Simulation summary

Calculations on Co4N (P-43m, No. 215) with PBE yield a volume per atom of 10.5 Å³ per atom.
With rev-vdW-DF2, we obtain for TiW2S3Se3 (P3m1, No. 156) a volume per atom of 19.3 Å³ per atom.
Calculations on Hf3Ta3BC5 (Cm, No. 8) ((001)-plane biaxial strain: +0.8%) with PBEsol yield a volume per atom of 11.8 Å³ per atom.
As measured, PbSnO3 (Fd-3m) has a volume of 15.39 Å³/atom (diffraction). With PET-OMat-S (machine-learned potential), we obtain for PbSnO3 (Amm2, No. 38) a volume per atom of 14.4 Å³ per atom.
With PBE, we obtain for In2AlAs2Sb (P3m1) (at 6 GPa) a volume per atom of 26.8 Å³ per atom.
With PBEsol, we obtain for PbSi5 (P3m1) (-1.2% uniaxial strain along [0001]) a volume per atom of 22.6 Å³ per atom.
Calculations on B2NP (P3m1) (+3% uniaxial strain along [0001]) with PET-OMat-S (machine-learned potential) yield a volume per atom of 9.0 Å³ per atom.
With PBE, we obtain for Y4Co9Si5 (R-3m, No. 166) a volume per atom of 14.2 Å³ per atom.
Calculations on Sr2SiCO6 (R32, No. 155) with SevenNet-l3i5+D3(BJ) (machine-learned potential) yield a volume per atom of 15.4 Å³ per atom.
Calculations on Ag2Cu3NiSn2 (Pm, No. 6) with MACE-MPA-0 (machine-learned potential) yield a volume per atom of 15.8 Å³ per atom.
With PBE, we obtain for ordered Ge0.75Sn0.25 (R3m, No. 160) (-3% [11-20] uniaxial strain) a volume per atom of 26.5 Å³ per atom.
Calculations on Zn2NCl (P3m1, No. 156) ((0001)-plane biaxial strain: +1%) with PBE+D3(BJ) yield a volume per atom of 16.8 Å³ per atom.
Calculations on HfWO5 (Pm, No. 6) with PET-OMAD-S (machine-learned potential) yield a volume per atom of 13.6 Å³ per atom.
Calculations on SnReO5 (Amm2) with LDA (remark: doubtful) yield a volume per atom of 13.7 Å³ per atom.
With PBE, we obtain for La2AuGe3Si3 (Amm2, No. 38) (under an applied pressure of 1 GPa) a volume per atom of 21.9 Å³ per atom.
With PBEsol, we obtain for HfNbB2 (Pmn21) a volume per atom of 11.9 Å³ per atom.
With PBEsol, we obtain for NbGeSiO6 (P2, No. 3) a volume per atom of 17.2 Å³ per atom.
With PBEsol, we obtain for Sr2CoVO6 (P4/mmm, No. 123) (under an applied pressure of 4 GPa) a volume per atom of 10.7 Å³ per atom.
Calculations on MnCoSb6 (C2/m, No. 12) with PET-OMat-S (machine-learned potential) yield a volume per atom of 24.7 Å³ per atom.
Calculations on ordered InGa0.5Al0.5O3 (Cm, No. 8) with SevenNet-l3i5 (machine-learned potential) yield a volume per atom of 12.4 Å³ per atom.
With PBE, we obtain for ordered ZnS0.5Se0.5 (P3m1, No. 156) a volume per atom of 21.8 Å³ per atom.
With PBEsol, we obtain for NbReB (Fmmm, No. 69) a volume per atom of 12.2 Å³ per atom.
With LDA, we obtain for GeSi2 (C2/m, No. 12) (+3% [100] uniaxial strain) a volume per atom of 20.6 Å³ per atom.
With GFN1-xTB (tight binding), we obtain for ordered NbWSe3.5Te0.5 (Cm, No. 8) ((100)-plane biaxial strain: -3%) a volume per atom of 17.4 Å³ per atom.
Calculations on ordered Zr0.5Ti0.5S2 (P-4m2, No. 115) with PBEsol yield a volume per atom of 18.8 Å³ per atom.
Calculations on PbSb2Te4 (I-4m2, No. 119) (under an applied pressure of 3 GPa) with revPBE yield a volume per atom of 34.0 Å³ per atom.
With WC, we obtain for Hg2MgSe2Te (Immm, No. 71) a volume per atom of 23.8 Å³ per atom.
With SevenNet-0 (machine-learned potential), we obtain for Ba2RuPbO6 (P4/mmm, No. 123) (+1.2% [100] uniaxial strain) a volume per atom of 15.4 Å³ per atom.
Calculations on TiNbRu4PtAl3 (Amm2, No. 38) with PBE yield a volume per atom of 14.6 Å³ per atom.
Calculations on Fe3C2 (I4/mmm) (+1.5% biaxial strain in the (001) plane) with PBE yield a volume per atom of 9.4 Å³ per atom.
Calculations on GeAs2STe3 (Imm2, No. 44) (under an applied pressure of 3 GPa) with rSCAN yield a volume per atom of 25.6 Å³ per atom.
Experimentally, ZrZn2 (Fd-3m) has a volume of 16.86 Å³/atom (diffraction). Calculations on C15 ZrZn2 (Fd-3m) with PBEsol yield a volume per atom of 16.0 Å³ per atom.